| crystal | symmetry | lab value | theory | B_0 [GPa] |
|---|---|---|---|---|
| Pt₈CuAg | P4/m | - | EAM (force field) | 271 |
| Ni₃PdPt₄Bi₈ | P3̄m1 | - | PET-OMat-S (machine-learned potential) | 93 |
| FeRhNi2 | P4/mmm | - | PET-OMat-S (machine-learned potential) | 173 |
| La₂Co₂PbGe₃Si₂ | C2 | - | r²SCAN | 97 |
| MgPt₃ | Cmmm | - | GGA-PBEsol | 215 |
| Tl₂O₂ClBr | Pmm2 | - | SevenNet-0+D3(BJ) (machine-learned potential) | 25 |
| Sr2Mg2ZnCu3Si4 | Cm | - | PET-OMat-S (machine-learned potential) | 65 |
| La₆In₂Sb | P6̄2m | - | GGA-PBEsol | 44 |
| MgGa₂S₂Te₂ | P1 | - | r²SCAN | 36 |
| Ni8Cu3 | C2/m | - | EAM (force field) | 176 |
| CdZn₂STeSe | I2₁2₁2₁ | - | Stillinger-Weber (force field) | 80 |
| NaInP | P1̄ | - | r²SCAN | 35 |
| Ti₃Ru₂Cu | P4/mmm | - | PET-OMAD-S (machine-learned potential) | 172 |
| Ta₅VFeIr | Pmm2 | - | PET-OMat-S (machine-learned potential) | 218 |
| Cr₄AlGeC₂ | P6̄m2 | - | SevenNet-l3i5 (machine-learned potential) | 148 |
| La3BiIn4O12 | Pm | - | MACE-MPA-0 (machine-learned potential) | 136 |
| Cu2Pt3Ag4 | Imm2 | - | MACE-MPA-0 (machine-learned potential) | 129 |
| Ti₆CuGa₂ | P6̄2m | - | GGA-PBEsol | 133 |
| InTaO₃ | C2/m | - | GGA-PBEsol | 35 |
| CeTi₂O₆ | P3̄1m | - | MACE-MPA-0 (machine-learned potential) | 155 |
| TiTaFeCo | F4̄3m | - | GGA-PBEsol | 215 |
| Ti6NO | P-31c | - | SevenNet-l3i5 (machine-learned potential) | 146 |
| La₂CSe | R3̄m | - | GGA-PBEsol | 84 |
| Ca₂Ge₃O₈ | C2/m | - | SevenNet-l3i5 (machine-learned potential) | 130 |
| In8P5As3 | Cm | - | GGA-PBEsol | 63 |
| RuIrCuAl | P4mm | - | MACE-MPA-0 (machine-learned potential) | 207 |
| V2RhPd2 | I4/mmm | - | GGA-PBEsol | 229 |
| Rb₂AuBr₄ | P4/mmm | - | r²SCAN | 11 |
| marcasite FeS₂ | Pnnm | bulk modulus = 146.5 GPa (powder, high-pressure X-ray diffraction) | MACE-MPA-0 (machine-learned potential) | 191 |
| VMo₄GeSi₂ | I4/mcm | - | GGA-PBEsol | 240 |
| Rb2TeBr3ClI2 | Cm | - | r²SCAN | 10 |
| MgIn₂Se₂Te₂ | C2 | - | PET-OMat-S (machine-learned potential) | 24 |